First-principles data

Cu2Mg9Zn14Te24 (space group Pm) by r2SCAN meta-GGA => electronic contribution to the dielectric constant from r2SCAN 7.02
HfSb2(310) (space group I4/mcm) by r2SCAN+rVV10 => γ_surf 1.22 J/m^2
Cs4Rb8Cu12SbO4(AsO4)7(11-20) (space group R3m) by r2SCAN meta-GGA => γ_surf 0.82 J/m^2
Cs2Mg2(NH2)Br5 (space group Amm2) by r2SCAN+rVV10 => EST(h⁺) 0.97 eV, depth of the hole polaron level 2.30 eV
Sr4Sn5As6 (space group P3m1) by r2SCAN+rVV10 => formation energy from the elements -0.74 eV per atom
Ca3VO4 (space group I4/mmm) by r2SCAN+U => net magnetic moment μ 0.00 μB/atom
Sr2Ca3Si2N6 (space group C2/m) by r2SCAN+U ΔSCF, scaled to measurement (remark: in a strongly distorted host) => est. first 4f-to-5d transition energy of Ce(III) in absorption 1.87 eV
MgZn2O3 (space group Immm) by HSE06 hybrid DFT => calculated lowest direct bandgap 4.30 eV; vs lab value: MgZn2O3 (alloy, P63mc): band gap 3.99 eV (film, optical transmission)
MgTi3Fe2Zn (space group Cmmm) by r2SCAN meta-GGA => formation energy from the elements -0.12 eV per atom
Ba7Bi3 (space group I4/mmm) by r2SCAN+rVV10 => G-modulus 13 GPa, modulus of elasticity 33 GPa
AgCu3I4 (space group Pnma) by HSE06+D3 => net magnetic moment μ 0.00 μB/atom
Nd2Bi2Ti3O12 (space group Aea2) by HSE06 hybrid DFT (remark: 4f levels left out) => calculated lowest direct bandgap 3.73 eV, calculated E_gap with SO coupling 3.66 eV; vs lab value: Nd2Bi2Ti3O12 (phase not stated): optical gap 4.13 eV (film)
Mg2ZnO3 (space group I4/mmm) by r2SCAN meta-GGA => bulk modulus B 175 GPa
Pb4Al2O7 (space group P-3) by r2SCAN, over all directions => electron band mass 0.40 m_0
LaInSeS2 (space group Pnma), (101) surface by r2SCAN+rVV10 => γ_surf 0.70 J/m^2
CoMn2O4 (space group I41/amd) by r2SCAN+U (remark: the magnetic order is undecided) => net magnetic moment μ 0.00 μB/atom; vs lab value: CoMn2O4 (spinel): saturation moment per atom 0.014 μB (4 K)
CsRu4Ge3 (space group P4/mmm) by r2SCAN+rVV10 => formation energy from the elements 0.06 eV per atom
TaRh3Al2 (space group P4/mmm) by r2SCAN meta-GGA => cell volume per atom 14.0 Å³/atom
Hf2Ta4Rh5Ir2Sb7 (space group C2) by MS2 => calculated density 11.52 g/cm³
ZnRe2N4 (space group Imm2) by r2SCAN meta-GGA => net magnetic moment μ 0.00 μB/atom
CsTi3W4Si14N28 (space group P-6) by r2SCAN meta-GGA => formation energy from the elements -1.17 eV per atom
Ti4V2O9(0001) (space group P-3c1) by r2SCAN meta-GGA => γ_surf 1.47 J/m^2
Cu2AuZn3(112) (space group Immm) by r2SCAN meta-GGA => workfunction 4.47 eV
K3PdH3 (space group P42/mnm) by HSE06 hybrid DFT => calculated lowest direct bandgap 2.49 eV, calculated E_gap with SO coupling 2.47 eV